First-principles data

We ran PBEsol on a Cu_{Zn} center (site 3 of 3) in O₆SZn₃ (space group R3, No. 146) (1 in 12) and found that its a is 5.026 Å, its unit-cell parameter c is 13.76 Å, its mean distance between the dopant and its 6 nearest neighbours is 2.102 Å and its ΔV/V (per-atom volumes) is -0.066 %. When an atomically thin sheet of BrIMg is calculated with PBEsol, the a is 3.983 Å and the distance between the outermost atomic planes is 3.163 Å. We ran PBE on a C_{N} center (site 2 of 4) in Hf₆N₇Zr (space group C2/m, No. 12) (7.14% C) and found that its a is 10.19 Å, its b is 4.550 Å, its unit-cell parameter c is 7.196 Å, its mean distance between the dopant and its 6 nearest neighbours is 2.259 Å and its ΔV/V (per-atom volumes) is 0.542 %. We ran r²SCAN on a W_{Ti} center in AlCNbTi (space group P-3m1, No. 164) (1 in 8) and found that its a is 3.075 Å, its unit-cell parameter c is 13.79 Å, its mean distance between the dopant and its 3 nearest neighbours is 2.103 Å and its ΔV/V (per-atom volumes) is -0.712 %. When CdP₂Sn (space group R3m, No. 160) is calculated with PBE, the a is 4.229 Å, the unit-cell parameter c is 20.55 Å, the mass per unit volume is 4.589 g/cm3, the average distance from each atom to its closest neighbor is 2.533 Å and the shortest interatomic distance is 2.477 Å. As measured, CdP2Sn (chalcopyrite, I-42d) has a density of 4.853 g/cm³ (X-ray). We ran PBE+D3(BJ) on TiSn3S4Se4 (space group P3m1) and found that its a is 3.684 Å and its unit-cell parameter c is 23.47 Å. We ran PBEsol on AsGa₂N (space group P3m1, No. 156) and found that its a is 3.572 Å and its unit-cell parameter c is 6.028 Å. When ordered In₀.₅Sc₀.₅N (space group Cm, No. 8) is calculated with PBEsol, the a is 12.41 Å, the b is 3.543 Å, the unit-cell parameter c is 6.107 Å, the mass per unit volume is 5.299 g/cm3, the average distance from each atom to its closest neighbor is 2.105 Å and the lattice angle β of the conventional cell is 118.8 deg. We ran PBEsol on a Zr_{Hf} center in ordered Hf₀.₂Ti₀.₈N (space group I4/m, No. 87) (16.7% Zr) and found that its a is 6.762 Å, its unit-cell parameter c is 4.282 Å, its mean distance between the dopant and its 6 nearest neighbours is 2.183 Å and its ΔV/V (per-atom volumes) is 0.096 %. We ran PBEsol on an As_{Si} center (next to 5 Co and 3 Fe) in Co₃Fe₃Si₂ (space group R3m, No. 160) (12.5% As) and found that its a is 3.929 Å, its unit-cell parameter c is 19.27 Å, its mean distance between the dopant and its 8 nearest neighbours is 2.425 Å and its ΔV/V (per-atom volumes) is 0.819 %. When In2TeS (space group Cm) is calculated with PBE+D3(BJ), the a is 7.131 Å, the b is 4.117 Å, the unit-cell parameter c is 8.673 Å, the mass per unit volume is 5.278 g/cm3, the average distance from each atom to its closest neighbor is 2.700 Å and the mean nearest-neighbour (NN) distance of tellurium for a coordination number of 3 is 2.807 Å. We ran r²SCAN on cubic Laves phase LaMg₂ and found that its a is 8.784 Å. When it is measured, a = 8.77 Å (Cu2Mg type (C15)). When CSn (space group P6₃mc, No. 186) is calculated with PBEsol, the a is 3.555 Å and the unit-cell parameter c is 11.62 Å. We ran PBE on P substituting for Si (site 3 of 5) in 15R-SiC (space group R3m) (1 in 20) and found that its a is 3.092 Å, its unit-cell parameter c is 37.85 Å, its mean distance between the dopant and its 4 nearest neighbours is 1.844 Å and its ΔV/V (per-atom volumes) is -0.510 %. When Co₂NiPtSi₄ (space group Pm, No. 6) is calculated with r²SCAN, the a is 5.146 Å, the b is 3.336 Å, the unit-cell parameter c is 5.825 Å and the lattice angle β of the conventional cell is 90.32 deg. We ran PBE+D3(BJ) on a Se_{I} center (2-fold site) in a sheet of ITe (1 in 16) and found that its a is 7.974 Å, its b is 9.816 Å, its distance between the outermost atomic planes is 5.034 Å, its mean distance between the dopant and its 2 nearest neighbours is 2.735 Å and its relative change in area per atom is -1.469 %. We ran PBE on AuGe₂SbTe₅ (space group P3m1, No. 156) and found that its a is 4.258 Å, its unit-cell parameter c is 16.10 Å, its mass per unit volume is 7.239 g/cm3, its average distance from each atom to its closest neighbor is 2.948 Å and its shortest interatomic distance is 2.815 Å. When O₄Sc₂Zn (space group R3m, No. 160) is calculated with PBEsol, the a is 3.359 Å and the unit-cell parameter c is 25.98 Å. When pyrochlore Nd₂O₇Zr₂ is calculated with PBEsol, the a is 10.60 Å, the mass per unit volume is 6.504 g/cm3, the average distance from each atom to its closest neighbor is 2.143 Å and the mean nearest-neighbour (NN) distance of neodymium for a coordination number of 8 is 2.488 Å. Measurements on Nd2O7Zr2 (Fd-3m) find a = 10.648 Å (pyrochlore) and a density of 6270 kg/m³. We ran PBE+D3(BJ) on a Sn_{Ga} center (next to 3 Ge and 1 Se) in Ga₂GeSe (space group R3m, No. 160) (1 in 32) and found that its a is 4.135 Å, its unit-cell parameter c is 19.77 Å, its mean distance between the dopant and its 4 nearest neighbours is 2.626 Å and its ΔV/V (per-atom volumes) is 0.954 %. We ran PBEsol on Zn3Ti2Ge3 (space group C2/m) and found that its a is 9.392 Å, its b is 3.731 Å, its unit-cell parameter c is 7.462 Å and its lattice angle β of the conventional cell is 112.4 deg. When CoNiPt (space group P4/nmm, No. 129) is calculated with PBEsol, the a is 2.629 Å, the unit-cell parameter c is 10.49 Å, the mass per unit volume is 14.31 g/cm3, the average distance from each atom to its closest neighbor is 2.491 Å and the shortest interatomic distance is 2.421 Å. When RuIrO4 (space group Cmmm) is calculated with r²SCAN, the a is 6.346 Å, the b is 6.362 Å and the unit-cell parameter c is 3.148 Å. We ran PBE on Al substituting for Ge (site 7 of 9) in Ge3C (space group Cm) (3.7% Al) and found that its a is 12.14 Å, its b is 3.591 Å, its unit-cell parameter c is 10.68 Å, its average distance from the dopant atom to the nearest neighboring atom is 1.986 Å and its ΔV/V (per-atom volumes) is -0.654 %. When PbSc₂ (space group P6₃/mmc, No. 194) is calculated with PBE, the a is 5.123 Å, the unit-cell parameter c is 6.247 Å, the mass per unit volume is 6.949 g/cm3, the average distance from each atom to its closest neighbor is 3.013 Å and the shortest interatomic distance is 2.958 Å. We ran r²SCAN+D3(BJ) on a Bi_{Te} center in HfSe₂Te₂W (space group P-6m2, No. 187) (1 in 8) (remark: doubtful: the cell's symmetry or starting geometry may have kept it from a lower structure) and found that its a is 3.402 Å, its unit-cell parameter c is 14.38 Å, its mean distance between the dopant and its 3 nearest neighbours is 3.090 Å and its ΔV/V (per-atom volumes) is -3.038 %. We ran PBEsol on HfO₄V (space group P2₁/c, No. 14) and found that its a is 5.527 Å, its b is 4.702 Å, its unit-cell parameter c is 5.545 Å, its mass per unit volume is 7.368 g/cm3, its average distance from each atom to its closest neighbor is 1.936 Å and its lattice angle β of the conventional cell is 113.4 deg. When a Sb_{Pb} center in laurionite (ClHOPb) (1 in 8) is calculated with rev-vdW-DF2, the a is 7.071 Å, the b is 4.037 Å, the unit-cell parameter c is 9.785 Å, the mean distance between the dopant and its 3 nearest neighbours is 2.215 Å and the ΔV/V (per-atom volumes) is 0.405 %. We ran PBEsol on a Cu_{Ni} center (next to 2 Fe and 10 Ni) in FeNi₃ (space group Cmmm, No. 65) (8.33% Cu) and found that its a is 4.939 Å, its b is 6.991 Å, its unit-cell parameter c is 2.468 Å, its mean distance between the dopant and its 12 nearest neighbours is 2.483 Å and its ΔV/V (per-atom volumes) is 0.513 %. When a Si_{Al} center in perovskite AlCTi₃ (1 in 8) is calculated with PBEsol, the a is 4.134 Å, the mean distance between the dopant and its 12 nearest neighbours is 2.877 Å and the ΔV/V (per-atom volumes) is -0.551 %. When TaNbN2 (space group P-3m1) (under +1.2% of biaxial strain in the (0001) plane) is calculated with PBE, the a is 3.011 Å and the unit-cell parameter c is 11.14 Å. When zircon-type HfO₄Si is calculated with PBE, the a is 6.621 Å, the unit-cell parameter c is 6.006 Å, the mass per unit volume is 6.826 g/cm3, the average distance from each atom to its closest neighbor is 1.720 Å and the shortest interatomic distance is 1.639 Å. As measured, it has a = 6.571, c = 5.972 Å (zircon-type tetragonal, ceramic, 300 K, X-ray diffraction) and a density of 7 g/cm³ (hafnon, zircon type).